DFT results

Q: What does EAM (force field) give for AgCo3Ni2 (space group #164) (remark: without LO-TO splitting)?
A: The highest zone-center phonon frequency is 302 cm-1.

Task: estimate the DFT (PBEsol) result for InTe (space group #225) (biaxially strained by -2.4% in the (001) plane) (remark: without LO-TO splitting).
Answer: highest zone-center phonon frequency 116 cm-1

Q: What does DFT-LDA give for S4SnZr (space group #10) (at p = 2 GPa) (remark: without LO-TO splitting)?
A: The highest zone-center phonon frequency is 342 cm-1.

Q: What does MACE-MPA-0 (machine-learned potential) give for Al2GaSb3 (space group #119) (ε_[001] = -1%, uniaxial) (remark: without LO-TO splitting)?
A: The highest zone-center phonon frequency is 292 cm-1.

Q: What does DFT (PBEsol) give for hcp Y (remark: without LO-TO splitting)?
A: The highest zone-center phonon frequency is 158 cm-1.

Q: What does DFT (PBE) give for a 2D form of PtSe2 (remark: without LO-TO splitting)?
A: The highest zone-center phonon frequency is 223 cm-1.

Task: estimate the DFT (PBEsol) result for GeO4Zr (space group #115) (remark: without LO-TO splitting).
Answer: highest zone-center phonon frequency 704 cm-1
In experiments on GeO4Zr (I41/a), the highest zone-centre phonon is 802 cm⁻¹ (powder, Raman spectroscopy).

Task: estimate the MACE-MPA-0+D3(BJ) (machine-learned potential) result for Mo2SSe2Te (space group #156) (+2.25% [11-20]/[0001] shear strain) (remark: without LO-TO splitting).
Answer: highest zone-center phonon frequency 413 cm-1